Se2SnSr in R-3m, rhombohedral
functional: PET-OMat-S (machine-learned potential)
enthalpy of formation: -1.2 eV atom⁻¹

CdHg3Se4 in P-43m, cubic, biaxially strained by -1% in the (001) plane
functional: LDA
wavenumber of the lowest-lying optical phonon at the Brillouin zone centre (negative if imaginary): 16.52 cm⁻¹

galaxite (Al2MnO4), biaxially strained by -1.6% in the (001) plane
functional: PBEsol
atomic volume: 10 Å3/atom

TiIr2NbO8 in Cmmm, at 4 GPa
functional: r2SCAN
mean density of states in a window of roughly ±0.4 eV centred on EF: 0.283 states/eV per atom

fluorite CdF2 in Fm-3m, cubic
functional: PBE+D3(BJ)
remark: without LO-TO splitting
highest-frequency Γ mode without LO–TO splitting: 296 cm⁻¹
measured: highest zone-centre phonon 315 cm⁻¹ (300 K, Raman scattering)

Sb2Se3 in Pnma, orthorhombic, uniaxial ε_[001] = -1.5%, ε⊥ = 0
functional: PBE+D3(BJ)
mean nearest-neighbor separation: 2.697 Å
minimum first-shell distance around Se: 2.648 Å
longest Se bond length in the first coordination shell: 2.783 Å

cubic perovskite SrNbO3 in Pm-3m
functional: SCAN
mean density of states in a window of roughly ±0.2 eV centred on EF: 0.248 states/eV per atom

AlCo in P3m1, trigonal
functional: WC
calculated band-gap energy: 0.0 eV
measured: AlCo (Pm-3m): band gap 0 eV (metallic, no gap)

CdZn3O4 in Cm, +1% biaxial strain in the (100) plane
functional: PBEsol
remark: doubtful: the gap is so narrow that the bands may be inverted
hole effective mass (harmonic mean over directions): 0.211 m_0

AgBr6Cs2P in P4/mmm, tetragonal, at the lattice parameters of Cs2AuPBr6
functional: r2SCAN
mean density of states in a window of roughly ±0.2 eV centred on EF: 0.140 states/eV per atom

AlGa2Sb3 in C2/m, monoclinic, +2% biaxial (001) strain at constant perpendicular cell length
functional: r2SCAN
mean density of states in a window of roughly ±0.2 eV centred on EF: 0.338 states/eV per atom
total energy per atom referenced to zero strain: 7.797 meV/atom
average in-plane normal stress (+ tensile, − compressive): 2.601 GPa

AsAuCo in P-62m, hexagonal
functional: PW91
mean density of states in a window of roughly ±0.2 eV centred on EF: 0.992 states/eV per atom
spin polarization near the Fermi level: -58.50 %
largest local magnetic moment (spin contribution): 0.908 μ_B

InO3Sc in R3c, rhombohedral, biaxially strained by +0.5% in the (10-10) plane
functional: PBEsol
atomic volume: 12 Å3/atom

ClCu4I3 in Cm, monoclinic, at p = 1 GPa
functional: PBEsol
atomic volume: 24 Å3/atom

CHfMoN in P3m1, trigonal, biaxially strained by -3.6% in the (0001) plane
functional: PBEsol
atomic volume: 11 Å3/atom

GeRu in Pm-3m, cubic, at the lattice parameters of RuSi
functional: LDA
longitudinal wave velocity of the polycrystalline aggregate: 6.764 km s⁻¹
S-wave velocity of the polycrystalline material: 3.297 km s⁻¹
Debye temperature from elastic constants: 479.6 K

Pt in Fm-3m
functional: PBEsol
atomic volume: 15 Å3/atom
measured: volume 15.08 Å³/atom (diffraction)

monoclinic LaO4Ta, -0.5% [010] uniaxial strain
functional: PET-OMAD-S (machine-learned potential)
remark: doubtful: it relaxed to a cell whose proportions differ from the given one's by over 8%
atomic volume: 14 Å3/atom
measured: unstrained LaO4Ta (P21/c): volume 13.59 Å³/atom (diffraction)

AgInOS in P3m1
functional: MACE-MPA-0 (machine-learned potential)
elastic modulus C11: 71.83 GPa
elastic modulus C12: 44.12 GPa
elastic modulus C13: 56.53 GPa
elastic modulus C33: 101.1 GPa
elastic modulus C44: -1.02 GPa

trigonal Se, +0.8% [11-20] uniaxial strain
functional: PBE+D3(BJ)
atomic volume: 24 Å3/atom
measured: unstrained Se (P3121): volume 26.10 Å³/atom (diffraction)

w-BN in P63mc, +3% uniaxial strain along [0001], other dimensions held
functional: r2SCAN
calculated band-gap energy: 5.8 eV
measured: unstrained BN (P63/mmc): optical gap 5.96 eV (deep-UV photoluminescence)

β-N4Si3, biaxially strained by -1.6% in the (0001) plane
functional: GFN1-xTB (tight binding)
calculated minimum direct band gap: 5.621 eV
measured: unstrained N4Si3 (cubic spinel, Fd-3m): band gap 4.8 eV (powder, soft X-ray absorption and emission spectroscopy)

La2LuO6Y in P3m1, trigonal, 10% unlike-species pairs, P3m1 ordering
functional: BLYP
remark: doubtful: it includes the strain energy of another functional's geometry
enthalpy of formation: -3.6 eV atom⁻¹

CoFeNiPt in Pmmm, orthorhombic
functional: PBE
remark: doubtful
⟨vF⟩: 3.517 10⁵ m/s

Mg5ZnO6 in C2/m, -3.6% uniaxial strain along [100], other dimensions held
functional: HSE06@PBE
calculated band-gap energy: 5.8 eV

BrHfN, ultrathin sheet, biaxial strain ε∥ = +1%
functional: PET-OMat-S+D3(BJ) (machine-learned potential)
remark: without LO-TO splitting
highest-frequency Γ mode without LO–TO splitting: 653 cm⁻¹

Ge4SiSn in P3m1, trigonal
functional: PBE
remark: doubtful
elastic modulus C44: 36.65 GPa
VRH Poisson's ratio: 0.326
Vickers hardness predicted by an empirical model: 3.398 GPa
longitudinal wave velocity of the polycrystalline aggregate: 4.259 km s⁻¹
S-wave velocity of the polycrystalline material: 2.166 km s⁻¹
Debye temperature from elastic constants: 246.4 K

t-Te, -4.5% [1-100] uniaxial strain
functional: PBE+D3(BJ)
total energy per atom referenced to zero strain: 6.948 meV/atom
axial stress under uniaxial loading (tensile positive): -1.541 GPa

Pb4S2TeSe in Pm
functional: rVV10
remark: doubtful
hole effective mass (harmonic mean over directions): 0.400 m_0

BH2O3RbZn2 in R32, rhombohedral, at the lattice parameters of RbZn2BO3F2
functional: SCAN
calculated minimum direct band gap: 4.599 eV

BiGaSnTe4 in R3m, rhombohedral
functional: rev-vdW-DF2
mean density of states in a window of roughly ±0.2 eV centred on EF: 0.363 states/eV per atom

Na2O3Si in Cmc2_1, orthorhombic, biaxially strained by +2% in the (010) plane
functional: PBEsol
wavenumber of the lowest-lying optical phonon at the Brillouin zone centre (negative if imaginary): 136.4 cm⁻¹
average electronic part of the relative permittivity: 2.449
directionally averaged long-wavelength refractive index: 1.565
measured: unstrained Na2O3Si (Cmc21): refractive index 1.52 (at 589 nm)